Calculated properties

| compound | symmetry | case | functional | mean atomic volume [Å³/atom] | experiment |
|---|---|---|---|---|---|
| InGa₂Al₂Sb₅ | Imm2 | at 6 GPa | DFT-PBEsol | 27.3 | - |
| Pt | - | - | DFT-PBE | 15.6 | volume 15.09 Å³/atom (diffraction) |
| LaScAl₂O₆ | P3̄m1 | +0.5% biaxial strain parallel to (101̄0) | PET-OMat-S (machine-learned potential) | 12.2 | - |
| Re₂MoO₉ | P4/mmm | - | DFT (LDA) | 13.1 | - |
| Ni₆SbTe₂ | I4mm | - | DFT (LDA) | 14.5 | - |
| BP | Fm-3m | - | GFN1-xTB (tight binding) | 10.6 | BP (F-43m): volume 11.77 Å³/atom (diffraction) |
| Ru₂Rh | Cmcm | -3% biaxial strain parallel to (100) | DFT-PBEsol | 12.9 | - |
| LiBr | P63/mmc | - | DFT-PBE | 20.8 | LiBr (Fm-3m): volume 20.81 Å³/atom (diffraction) |